DFT results

PET-OMat-S (machine-learned potential) run on Ti4Ni3 (P6/mmm) finished: cell volume per atom = 13.8 Å3/atom
HSE06 run on LaSc2O4I (P4/mmm) finished: cell volume per atom = 17.2 Å3/atom
PBEsol run on Au6Sb3Te2Se (Cm) finished: cell volume per atom = 22.6 Å3/atom
r2SCAN run on AuBr3 (R-3m) finished: cell volume per atom = 30.5 Å3/atom; vs experiment: AuBr3 (P21/c): volume = 30.66 Å³/atom (diffraction)
r2SCAN run on ordered W0.25Mo0.75 (#71) finished: cell volume per atom = 15.7 Å3/atom
r2SCAN run on Rb2TeO3 (#150), -0.75% isotropic strain within the (0001) plane finished: cell volume per atom = 22.7 Å3/atom; vs experiment: unstrained Rb2TeO3 (C2/m): volume = 22.73 Å³/atom (diffraction)
PET-OMat-S (machine-learned potential) run on BAl3P2As2 (#25) finished: cell volume per atom = 19.7 Å3/atom
r²SCAN+rVV10 run on Cr2Ta2C3 (#12) finished: cell volume per atom = 10.7 Å3/atom
rigid-ion Morse (force field) run on 2H-CuAlO2 (P63/mmc), -3% uniaxial strain along [1-100] finished: cell volume per atom = 9.7 Å3/atom; vs experiment: unstrained CuAlO2 (P63/mmc): volume = 9.99 Å³/atom (diffraction)
SOGGA run on RbMgAuTe2 (#67) finished: cell volume per atom = 32.2 Å3/atom
EAM (force field) run on TaW2 (Cmme) finished: cell volume per atom = 16.5 Å3/atom
vdW-DF3-opt2 run on Sc2InGaN4 (#12) finished: cell volume per atom = 11.3 Å3/atom
HSE06 run on NiSi (#194) finished: cell volume per atom = 12.4 Å3/atom; vs experiment: NiSi (Pnma): volume = 12.09 Å³/atom (diffraction)
BEEF-vdW run on MgCd4Te5 (I-4m2) finished: cell volume per atom = 36.8 Å3/atom
PBEsol run on Ca3Al2Te6 (#146) finished: cell volume per atom = 36.6 Å3/atom
HSEsol run on Li2ZnSnS3Se (#1) finished: cell volume per atom = 21.6 Å3/atom
PBEsol run on CuPtF6 (#148), +1% strain applied along the [0001] axis finished: cell volume per atom = 12.3 Å3/atom; vs experiment: unstrained CuPtF6 (P-1): volume = 12.28 Å³/atom (diffraction)
PBEsol run on Pb4S2SeTe (#121) finished: cell volume per atom = 38.5 Å3/atom
mBEEF run on LiYS2 (#141) finished: cell volume per atom = 20.6 Å3/atom
HSE06 run on Na2Li2Zn2SeS3 (#8) finished: cell volume per atom = 19.1 Å3/atom
PBEsol run on LaCu4In (#216) finished: cell volume per atom = 16.2 Å3/atom
r2SCAN run on orthorhombic MgSiN2 (Pna21), -1.2% uniaxial strain along [100] finished: cell volume per atom = 10.5 Å3/atom
HSE06 run on Zr3TeSe2 (R32) finished: cell volume per atom = 21.1 Å3/atom
r2SCAN run on K2SCl4IBr (#79) finished: cell volume per atom = 29.5 Å3/atom